First-principles data

Crystal & Symmetry & Case & Theory & V/N [Å3/atom] & lab value \\
\hline
AgRbF6 & R-3 & - & r2SCAN+rVV10 & 15 & - \\
zirconium monosulfide & P-62m & - & r²SCAN & 20 & ZrS (P4/nmm): volume 19.88 Å³/atom (diffraction) \\
Sn2Pb2SeTe3 & Cmmm & - & MACE-MPA-0 (machine-learned potential) & 33 & - \\
NbTl2O3F & I4mm & uniaxial strain ∥ [100]: -1.5% & PET-OMat-S (machine-learned potential) & 18 & - \\
Co3CuCs2F12 & R-3m & - & PBE+U & 16 & - \\
ordered In0.25Ga0.75P0.5Sb0.5 & Cmm2 & uniaxial strain ∥ [100]: -1.5% & PET-OMat-S (machine-learned potential) & 26 & - \\
Tl5Ag & I4/mcm & - & HSE & 29 & - \\
K2CsCl3 & P-3m1 & - & vdW-DF-cx & 35 & - \\
B2PAs & P3m1 & -1.2% (0001) biaxial strain & GFN1-xTB (tight binding) & 12 & - \\
Nb2Cr3Mo4 & P-3m1 & - & r²SCAN & 15 & - \\
CdCaPH & P63mc & +1% (0001) biaxial strain & r2SCAN-L & 19 & - \\
Rh3CoAs4S4 & R3 & - & r²SCAN & 16 & - \\